AlGaNP (Pm), 3 + 3 superlattice
functional: DFT (PBE)
mass per unit volume: 3.738 g/cm^3
mean nearest-neighbour distance: 2.059 Å
unit cell dimension a: 6.107 Å
unit-cell parameter b: 3.514 Å
unit-cell parameter c: 17.59 Å
β angle of the conventional unit cell: 90.01 deg

WSe2, sheet, two layers, turned 180°, Se over a hollow
functional: HSE06@PBE
E$_{vac}$ − E$_{CBM}$: 3.30 eV

Nb-In-Pt compound Nb$_6$InPt (#200), periodic 1/1 multilayer
functional: rev-vdW-DF2
remark: doubtful: it includes the strain energy of another functional's geometry
formation energy per atom: -0.20 eV atom⁻¹

HfTiBC (#26), periodic 1/1 multilayer
functional: DFT (PBEsol)
formation energy per atom: -0.70 eV atom⁻¹

Hf$_2$S$_2$TeSe (#156)
functional: DFT (PBEsol)
remark: doubtful: it includes the strain energy of another functional's geometry
formation energy per atom: -1.34 eV atom⁻¹

ZrSSe, sheet, two layers, parallel, Se over Se
functional: PBE+D3(BJ)
adhesion energy between the two layers: 0.408 J m-2

Sn$_2$S$_2$TeSe (#156), periodic 2/2 multilayer
functional: PBE+D3(BJ)
formation energy per atom: -0.34 eV atom⁻¹

PtClBr, freestanding sheet, bilayer, one layer rotated by 180°, Br directly above Br
functional: r2SCAN+rVV10
near-Fermi-level density of states (DOS, window half-width ≈ 0.2 eV): 1.879 states/eV per atom

WTeO$_6$ (#155), periodic 2/2 multilayer
functional: DFT (PBEsol)
volume: 12.3 Å³/atom

BN, freestanding sheet
functional: rev-vdW-DF2
formation energy per atom: -1.31 eV atom⁻¹

sodium lithium niobium oxide (NaLiNb$_2$O$_6$) (#146), periodic 2/2 multilayer
functional: DFT (PBE)
mass per unit volume: 4.417 g/cm^3
mean nearest-neighbour distance: 1.961 Å
unit cell dimension a: 5.387 Å
unit-cell parameter c: 27.97 Å
average nearest-neighbor distance around Li (CN = 6): 2.248 Å
average nearest-neighbor distance around Na (CN = 6): 2.407 Å

CsCl-type RbCl
functional: r2SCAN+D3(BJ)
longitudinal wave velocity of the polycrystalline aggregate: 3.467 km/s
S-wave velocity of the polycrystalline material: 2.019 km/s
Debye temperature Θ$_D$ from the average sound velocity: 215.6 K
lab value: RbCl (Fm-3m): transverse speed of sound 1.66 km/s (at 298 K); RbCl (NaCl type, Fm-3m): Debye temperature 157 K (298 K, diffraction, X-ray Debye-Waller factors); RbCl (rock salt, Fm-3m): longitudinal speed of sound 3.094 km/s (300 K, Hill average from single-crystal stiffnesses, ultrasonic pulse)